Computed values

At the r²SCAN+rVV10 level, KNaSb2S4 (space group C2) shows a volume of 26.3 Å^3/atom.

Experiment gives CuInSe2 (I-42d) a volume of 24.24 Å³/atom (diffraction). According to r²SCAN+rVV10, copper indium diselenide (space group Pbam) has a volume of 24.3 Å^3/atom.

According to r²SCAN+rVV10, CdZnP4 (space group C2221) has a volume of 21.2 Å^3/atom.

At the r²SCAN+rVV10 level, indium monoselenide (space group Pnnm) shows a volume of 26.5 Å^3/atom.

At the r²SCAN level, KBa7Hf8N16 (space group P4mm) shows a volume of 17.9 Å^3/atom.

In the lab, Cu3VS4 (P-43m) shows a volume of 19.59 Å³/atom (diffraction). At the r²SCAN level, sulvanite (Cu3VS4) shows a volume of 19.4 Å^3/atom.

At the r²SCAN level, Hf11Sn2N10 (space group P63/mmc) shows a volume of 13.1 Å^3/atom.

In the lab, Sc3FeC4 (Immm) shows a volume of 11.16 Å³/atom (293 K, diffraction). According to r²SCAN, Sc3FeC4 (space group Immm) has a volume of 11.2 Å^3/atom.

At the r²SCAN level, In4Se5S (space group I-4m2) shows a volume of 27.4 Å^3/atom.

According to r²SCAN, Ga5GeBiAs3 (space group Cm) has a volume of 24.4 Å^3/atom.

At the r²SCAN level, ScNbSi2O8 (space group I-4m2) shows a volume of 10.4 Å^3/atom.

At the r²SCAN+U level, CrTiO5 (space group Pnma) shows a volume of 13.6 Å^3/atom.

According to GGA-PBEsol, Sc5Al3 (space group P63/mcm) has a volume of 21.3 Å^3/atom.

According to r²SCAN, Ca3Sn2As2Se2 (space group P-3m1) has a volume of 26.3 Å^3/atom.

According to r²SCAN, La3Al5SiO14 (space group P3) has a volume of 12.2 Å^3/atom.

Experiment gives RbSbS2 (P1) a volume of 29.52 Å³/atom (diffraction). At the r²SCAN+rVV10 level, RbSbS2 (space group C2/c) shows a volume of 31.6 Å^3/atom.

According to r²SCAN, calcium fluorosilicate (space group P42/mcm) has a volume of 11.3 Å^3/atom.

At the r²SCAN level, gadolinium zirconate (space group Cc) shows a volume of 13.3 Å^3/atom.

According to r²SCAN, V5GaC2 (space group Immm) has a volume of 11.3 Å^3/atom.

At the r²SCANh level, Na8Mg2In4SnGeTeSe4S11 (space group P1) shows a volume of 21.6 Å^3/atom.

In experiments on Y6WO12 (R-3), the volume is 13.48 Å³/atom (diffraction). According to r²SCAN+rVV10, Y6WO12 (space group R-3) has a volume of 13.4 Å^3/atom.

According to r²SCAN, Cu3AsSe2 (space group P-6m2) has a volume of 19.8 Å^3/atom.

At the r²SCAN+rVV10 level, La3ScSe (space group P4/nmm) (treated as non-magnetic) shows a volume of 32.0 Å^3/atom.

When GeS2 (I-42d) is measured, the volume is 22.88 Å³/atom (diffraction). According to optB86b-vdW, 1T-germanium(IV) sulfide (space group P-3m1) has a volume of 19.8 Å^3/atom.